First-principles data

## wurtzite CdS in P63mc, +3% biaxial strain in the (0001) plane, other dimensions held
DFT-LDA results
remark: without LO-TO splitting
highest-frequency Γ mode without LO–TO splitting: 295 cm-1
observed: CdS (F-43m): highest zone-centre phonon = 246 cm⁻¹ (film, 4.1 nm, 100 K, in situ resonant Raman)

## A15 Mo3Os in Pm-3n, -2.4% biaxial strain in the (001) plane
GGA-PBEsol results
remark: without LO-TO splitting
highest-frequency Γ mode without LO–TO splitting: 322 cm-1

## Ti4CN3 in C2/m
MACE-MPA-0 (machine-learned potential) results
remark: without LO-TO splitting
highest-frequency Γ mode without LO–TO splitting: 649 cm-1

## NiAs-type MoN in P63/mmc
MACE-MPA-0 (machine-learned potential) results
remark: without LO-TO splitting
highest-frequency Γ mode without LO–TO splitting: 653 cm-1

## Ni2CoPd in P4/mmm
EAM (force field) results
remark: without LO-TO splitting
highest-frequency Γ mode without LO–TO splitting: 288 cm-1

## wurtzite CdSe in P63mc, +3% uniaxial strain along [11-20]
MACE-MPA-0+D3(BJ) (machine-learned potential) results
remark: without LO-TO splitting
highest-frequency Γ mode without LO–TO splitting: 174 cm-1

## HgS in P63mc
DFT-LDA results
remark: without LO-TO splitting
highest-frequency Γ mode without LO–TO splitting: 294 cm-1
observed: HgS (cinnabar, P3121): highest zone-centre phonon = 347.6 cm⁻¹ (powder, Raman spectroscopy)

## TiO2 in P3221, +1.6% biaxial strain in the (0001) plane, other dimensions held
GGA-PBEsol results
remark: without LO-TO splitting
highest-frequency Γ mode without LO–TO splitting: 945 cm-1
observed: unstrained TiO2 (rutile, P42/mnm): highest zone-centre phonon = 826 cm⁻¹ (Raman)

## In4Ga3N6As in R3m
PET-OMat-S (machine-learned potential) results
remark: without LO-TO splitting
highest-frequency Γ mode without LO–TO splitting: 649 cm-1

## Pb2F2ClBr in P4mm, +3% uniaxial strain along [100], other dimensions held
GGA-PBE results
remark: without LO-TO splitting
highest-frequency Γ mode without LO–TO splitting: 262 cm-1

## IrNiRuSi6 in Imm2
PET-OMat-S (machine-learned potential) results
remark: without LO-TO splitting
highest-frequency Γ mode without LO–TO splitting: 377 cm-1

## MgZnO2 in P3m1, +0.8% biaxial strain in the (0001) plane
rigid-ion Morse (force field) results
remark: without LO-TO splitting
highest-frequency Γ mode without LO–TO splitting: 631 cm-1

## Ga3Te4 in Fd-3m
DFT-LDA results
remark: without LO-TO splitting
highest-frequency Γ mode without LO–TO splitting: 185 cm-1

## CdHg3Zn2Se6 in P3m1
SevenNet-l3i5 (machine-learned potential) results
remark: without LO-TO splitting
highest-frequency Γ mode without LO–TO splitting: 190 cm-1

## ZnSiN2 in P-6m2
GGA-PBE results
remark: without LO-TO splitting
highest-frequency Γ mode without LO–TO splitting: 568 cm-1

## Fe4P in Pm-3m
PET-OMat-S (machine-learned potential) results
remark: without LO-TO splitting
highest-frequency Γ mode without LO–TO splitting: 589 cm-1

## Mg4V2O9 in P-3c1
PET-MAD-S 1.6 (machine-learned potential) results
remark: without LO-TO splitting
highest-frequency Γ mode without LO–TO splitting: 823 cm-1

## FeVO4 in Cmmm
MACE-MPA-0 (machine-learned potential) results
remark: not the ground state; without LO-TO splitting
highest-frequency Γ mode without LO–TO splitting: 682 cm-1

## Ga3AlAs4 in P-4m2
GFN1-xTB (tight binding) results
remark: without LO-TO splitting
highest-frequency Γ mode without LO–TO splitting: 337 cm-1

## SiGe in Pmma, -2% biaxial strain in the (100) plane
Tersoff (force field) results
remark: without LO-TO splitting
highest-frequency Γ mode without LO–TO splitting: 524 cm-1
observed: Si0.5Ge0.5 (diamond-type random alloy, Fd-3m): highest zone-centre phonon = 490 cm⁻¹ (film, 300 K, Raman scattering)

## zincochromite (ZnCr2O4), +2.4% biaxial strain in the (001) plane, other dimensions held
rigid-ion Morse (force field) results
remark: not the ground state; without LO-TO splitting
highest-frequency Γ mode without LO–TO splitting: 789 cm-1
observed: unstrained ZnCr2O4 (cubic spinel, Fd-3m): highest zone-centre phonon = 692 cm⁻¹ (single crystal, Raman scattering)

## PdPtZn2 in P4/mmm
SevenNet-0 (machine-learned potential) results
remark: without LO-TO splitting
highest-frequency Γ mode without LO–TO splitting: 178 cm-1

## cubic CsHgCl3, +1.5% uniaxial strain along [110], other dimensions held
GGA-PBE results
remark: without LO-TO splitting
highest-frequency Γ mode without LO–TO splitting: 187 cm-1

## SiSn in Fm-3m, +0.75% biaxial strain in the (001) plane
GGA-PBE results
remark: without LO-TO splitting
highest-frequency Γ mode without LO–TO splitting: 189 cm-1

## cuprite (Cu2O), +1.5% biaxial strain in the (001) plane
rigid-ion Morse (force field) results
remark: without LO-TO splitting
highest-frequency Γ mode without LO–TO splitting: 720 cm-1
observed: unstrained Cu2O (cuprite, Pn-3m): highest zone-centre phonon = 605 cm⁻¹ (single crystal, infrared reflectance with Kramers-Kronig transformation)

## SnWTe8 in P422
PET-OMat-S (machine-learned potential) results
remark: without LO-TO splitting
highest-frequency Γ mode without LO–TO splitting: 159 cm-1

## InSe, sheet, +1% biaxial strain in its plane
DFT-LDA results
remark: without LO-TO splitting
highest-frequency Γ mode without LO–TO splitting: 230 cm-1

## ScGaMgO4 in R3m
SevenNet-l3i5+D3(BJ) (machine-learned potential) results
remark: without LO-TO splitting
highest-frequency Γ mode without LO–TO splitting: 647 cm-1

## HgZnSe2 in R3m
r2SCAN meta-GGA results
remark: without LO-TO splitting
highest-frequency Γ mode without LO–TO splitting: 210 cm-1

## Al2SeS, 2D slab, +3% biaxial strain in its plane
revPBE results
remark: without LO-TO splitting
highest-frequency Γ mode without LO–TO splitting: 445 cm-1

## Na2CdSe2 in Ibam, on the lattice of Na2ZnSe2
GGA-PBEsol results
remark: without LO-TO splitting
highest-frequency Γ mode without LO–TO splitting: 231 cm-1

## orthorhombic CaH2
GGA-PBEsol results
remark: without LO-TO splitting
highest-frequency Γ mode without LO–TO splitting: 1141 cm-1